Simulation summary

With r2SCAN, we obtain for Ca2MgSe2F2 (R-3m) a formation energy of -2.9 eV per atom. Calculations on LaCoO3 (P63/mmc) (no spin) with r2SCAN yield a formation energy of -2.5 eV per atom. In the lab, LaCoO3 (R-3c) shows a formation enthalpy of -1232 kJ/mol, or -2.554 eV/atom (powder, 298.15 K, acid solution calorimetry). Calculations on Ba₄SrH₄(CN₂)₃ (P4/mbm, #127) with r2SCAN yield a formation energy of -0.8 eV per atom. Calculations on KSc₄As₃Te₂ (R3̄m, #166) with r2SCAN yield a formation energy of -1.5 eV per atom. With r2SCAN, we obtain for copper aluminate (Fd3̄m, #227) a formation energy of -2.5 eV per atom. As measured, CuAl2O4 (Fd-3m) has a formation enthalpy of -1823 kJ/mol (298 K). With HSE06, we obtain for Ti8Sn15TeO48 (P1) a formation energy of -2.1 eV per atom. With r2SCAN+D4, we obtain for hydrogen silsesquioxane (P321, #150) a formation energy of -1.9 eV per atom. Calculations on RbHf₆Ti₉C₁₂O₆ (P3̄1m, #162) with r2SCAN yield a formation energy of -1.7 eV per atom. Calculations on iron gallium aluminum selenide (FeGaAlSe₄) (I4̄, #82) with r2SCAN yield a formation energy of -0.7 eV per atom. Calculations on cesium palladium rhodium telluride (CsPd₃Rh₃Te₁₂) (P3̄1m, #162) with r2SCAN+rVV10 yield a formation energy of -0.5 eV per atom. Calculations on ZnAl₂P₂S (Pca2₁, #29) with r2SCAN yield a formation energy of -0.8 eV per atom. With r2SCAN, we obtain for gadolinium scandium oxide (GdScO₂) (R3̄m, #166) a formation energy of -3.1 eV per atom. Calculations on Mn₂FeAl intermetallic (Pmma, #51) with r2SCAN yield a formation energy of -0.1 eV per atom. Calculations on TaPd₂ intermetallic (Cmcm, #63) with r2SCAN yield a formation energy of -0.4 eV per atom. Calculations on scandium rhenium nitride (ScRe₃N₆) (P6₃22, #182) with r2SCAN yield a formation energy of -0.6 eV per atom. Calculations on rubidium sodium dysprosium oxide (RbNaDy₂O₄) (P6₃mc, #186) with r2SCAN yield a formation energy of -3.0 eV per atom. With r2SCAN, we obtain for cesium palladium silicide (CsPd₂Si₂) (I4/mmm, #139) a formation energy of -0.3 eV per atom. With r2SCAN, we obtain for lanthanum tantalum nitride (LaTaN₂) (R3̄m, #166) a formation energy of -1.4 eV per atom. Calculations on LaIr₃ intermetallic (R3̄m, #166) with revTPSS yield a formation energy of -0.4 eV per atom. Calculations on gallium(II) sulfide (P6̄2c, #190) with r2SCAN+rVV10 yield a formation energy of -0.8 eV per atom. In the lab, GaS (P63/mmc) shows a formation enthalpy of -209.2 kJ/mol, or -1.084 eV/atom (298.15 K). With r2SCAN, we obtain for manganese niobium oxide (MnNb₃O₆) (P6₃22, #182) a formation energy of -2.5 eV per atom. Calculations on scandium zirconium nitride (Sc₄ZrN₄) (I4/m, #87) with r2SCAN yield a formation energy of -1.9 eV per atom. Calculations on Bi₄Nb₁₀WTcO₃₆ (P1̄, #2) with r2SCANh yield a formation energy of -2.5 eV per atom. With r2SCAN, we obtain for titanium diphosphide (I4/mcm, #140) a formation energy of -0.8 eV per atom. Calculations on titanium iron antimonide (TiFeSb) (P4₂/mmc, #131) with r2SCAN yield a formation energy of -0.3 eV per atom. Calculations on Pb15MoS16 (I4/mmm) with r2SCAN+rVV10 yield a formation energy of -0.6 eV per atom. With r2SCAN, we obtain for stumpflite (PtSb) a formation energy of -0.4 eV per atom. Experimentally, it has a formation enthalpy of -105 kJ/mol (298.15 K, direct synthesis calorimetry). Calculations on CsHg₂AuSi₂Te₆ (P2/c, #13) with r2SCAN+rVV10 yield a formation energy of -0.2 eV per atom. Calculations on Y7Ni4Sb3Te6 (P31m) with r2SCAN+rVV10 yield a formation energy of -1.3 eV per atom. Calculations on PdAg₄Au₇ intermetallic (P3̄m1, #164) with r2SCAN yield a formation energy of 0.0 eV per atom. Calculations on KSr₄Ag₂Si₂Cl₂F (R3̄m, #166) with r2SCAN+rVV10 yield a formation energy of -1.5 eV per atom. Calculations on MgSiB2 (P42/mmc) with r2SCAN yield a formation energy of 0.1 eV per atom.